Simulation summary

| crystal | space group | method | remark | net magnetic moment μ [μB/atom] | lab value |
|---|---|---|---|---|---|
| rock salt MnS | - | DFT-r2SCAN | in its own antiferromagnetic order | 0.0 | - |
| half-Heusler MnPtSn | F-43m | HSE06+D3 | D3 may have made this false | 1.5 | saturation moment per atom = 1.17 μB (ground state) |
| Heusler Ni2MnIn | - | optB88-vdW | - | 1.0 | saturation moment per atom = 1.143 μB (low-temperature magnetization) |
| CsGdHgSe3 | Cmcm | LAK | in its own antiferromagnetic order | 0.0 | - |